First-principles data

In the lab, CsPbCl3 (Pm-3m) shows a volume of 35.22 Å³/atom (diffraction). SCAN+rVV10 gives rhombohedral CsPbCl3 (R-3c) an atomic volume of 35 Å³/atom. SevenNet-l3i5 (machine-learned potential) gives tetragonal SrMg4 (I4/m) a lowest Γ-point phonon frequency excluding acoustic modes (imaginary reported as negative) of 72.14 cm^-1. r2SCAN gives tetragonal Cs2HgGeSe4 (I-42m) (uniaxial strain ∥ [110]: -3.6%, transverse dimensions constant) (remark: without LO-TO splitting) a highest phonon wavenumber at q = 0 (without LO–TO splitting) of 268 cm^-1. LDA gives Mg4GaSn (P4/mmm) (remark: doubtful: it includes the strain energy of another functional's geometry) an E_f of -0.2 eV/atom. HSE06 predicts that Zn2SSe (P3m1) has a computed energy gap of 2.7 eV. r2SCAN gives CaY2GeO6 (R-3) an electron effective mass of 0.55 m0. PBEsol predicts that tetragonal Sc2RuNi (P4/mmm) has an electronic DOS in a window of about ±0.2 eV centered on the Fermi energy of 0.386 states/eV per atom, an average band velocity magnitude at EF of 4.468 10⁵ m/s, an arithmetic mean of the Voigt and Reuss shear moduli of 65.03 GPa, a modulus of elasticity (Hill average) of 168.6 GPa, an elastic constant C11 of 252.9 GPa and an elastic constant C12 of 81.32 GPa. r2SCAN gives orthorhombic AcBr2I (Cmcm) (+3% uniaxial strain parallel to [010]) an a of 4.691 angstrom, a b of 12.69 angstrom, a unit-cell parameter c of 9.540 angstrom, a volumetric mass density of 6.008 g/cm³, a mean distance to the closest neighbouring atom of 3.234 angstrom and a minimum first-shell distance around Br of 3.184 angstrom. r2SCAN predicts that hexagonal Zr3IrCuNiAl3 (P-6) has an E_f of -0.7 eV/atom. r2SCAN+SOC gives orthorhombic Ba4SSe3 (Pmmm) an atomic volume of 36 Å³/atom. r2SCAN gives orthorhombic Cd4HgS4Te (Imm2) an E_f of -0.6 eV/atom. rVV10 predicts that orthorhombic WTiMo2Te8 (Pmm2) (remark: without LO-TO splitting) has a highest phonon wavenumber at q = 0 (without LO–TO splitting) of 265 cm^-1.